- Ba4NiBiO8 [Cmmm], +3% uniaxial strain along [001]: PBEsol volume per atom 15.9 Å³/atom
- hexagonal MnAs (manganese arsenide) [No. 194]: rSCAN (remark: doubtful: it includes the strain energy of another functional's geometry) ΔEf -0.37 eV/atom; vs experiment: formation enthalpy -57.3 kJ/mol (kaneite, single crystal, 298.15 K)
- tetragonal CaLaIr₄As₄ [No. 123], +4.5% (001) biaxial strain, out-of-plane dimension fixed: PET-MAD-S 1.6 (machine-learned potential) strain energy Es 68.40 meV/atom, mean in-plane stress σ∥ (positive = tensile) 11.46 GPa
- Zn2Cd2SSe2Te [Amm2]: r²SCAN+D3(BJ) orientationally averaged effective hole mass (harmonic average) 0.247 m_e
- trigonal InAl₅P₂As₄ [No. 156], (0001) biaxial strain, ε = -1%: HSE06 E_onset (α = 10 μm⁻¹) 3.413 eV, spectral reflectance at 589 nm 25.30 %, n at 589 nm 3.024, extinction coefficient k at 589 nm 0.005, n at 193 nm 1.974, extinction coefficient k at 193 nm 2.822
- monoclinic aluminum niobate, under +1.5% shear between [100] and [010]: PBEsol (remark: doubtful) orientationally averaged effective hole mass (harmonic average) 2.841 m_e
- Ga3AlTeSe3 [P3m1], +0.5% biaxial strain in the (0001) plane: HSE06+D3 computed smallest valence-to-conduction band gap at the same k-point 1.318 eV, strain energy Es 0.384 meV/atom, mean in-plane stress σ∥ (positive = tensile) 0.536 GPa
- monoclinic HfCo₃Si₄ [No. 6]: LDA density of states N(E) averaged over approximately EF ± 0.2 eV 0.576 states/eV per atom
- trigonal ordered YAs₀.₅Sb₀.₅ [No. 156]: r2SCAN density of states N(E) averaged over approximately EF ± 0.2 eV 0.136 states/eV per atom
- C18H14N2S4 [P21/c]: HSE06+D3(BJ) computed band gap 2.98 eV
- tetragonal Cs₂HAuCl₆ [No. 139]: MS-PBEl (remark: doubtful: it includes the strain energy of another functional's geometry) ΔEf -1.07 eV/atom
- hexagonal LuI₃ (lutetium iodide) [No. 176]: rev-vdW-DF2 (remark: doubtful: the differences between the cells may be largely numerical noise or rounding) CBM effective mass 0.74 m_e
- tetragonal LaMnPdSb₂ [No. 129]: r2SCAN volume per atom 23.8 Å³/atom
- α-germanium monosulfide: MS2 (remark: doubtful) CBM effective mass 0.29 m_e
- hexagonal Hg₃S₂Te [No. 186]: r2SCAN volume per atom 29.2 Å³/atom
- Mg3SnSi2O8 [C2/m], +1% biaxial strain in the (100) plane: DD-RSH-CAM computed smallest valence-to-conduction band gap at the same k-point 4.766 eV
- α-magnesium pyrovanadate, ε = -3% along [010], all other strain components zero: HSE06 (remark: without LO-TO splitting) highest phonon wavenumber at q = 0 (without LO–TO splitting) 1047 cm-1
- hexagonal TiVGe [No. 189]: PET-OMat-S (machine-learned potential) (remark: without LO-TO splitting) highest phonon wavenumber at q = 0 (without LO–TO splitting) 326 cm-1
- monoclinic C₁₀H₆O₆ [No. 15], at a pressure of 3 GPa: HSE06+D3(BJ) volume per atom 8.7 Å³/atom; vs experiment: C10H6O6 (C2/c) at ambient pressure: volume 10.47 Å³/atom (296 K, diffraction)
- Ta2Mn3Au [P63/mmc]: r2SCAN density of states N(E) averaged over approximately EF ± 0.4 eV 0.838 states/eV per atom, Voigt–Reuss–Hill shear modulus 103.0 GPa, Young's modulus E in the Hill approximation 272.8 GPa, elastic constant C11 417.9 GPa, elastic constant C12 175.2 GPa, elastic constant C13 190.3 GPa
- monoclinic Ca₂TiSnPN₃ [No. 6], (001) biaxial strain, ε = -2.4%: SOGGA density of states N(E) averaged over approximately EF ± 0.2 eV 0.096 states/eV per atom
- cubic Cr₃Co [No. 223], uniaxial [001] strain of +1.6%: MEAM (force field) strain energy Es 3.421 meV/atom, axial stress under uniaxial loading (tensile positive) 5.471 GPa
- monoclinic OsRuFe₂P₄ [No. 6]: HSE06 computed band gap 0.00 eV
- triclinic C₄H₅N₃O₂ [No. 1], at a pressure of 6 GPa: rVV10 orientationally averaged effective hole mass (harmonic average) 1.291 m_e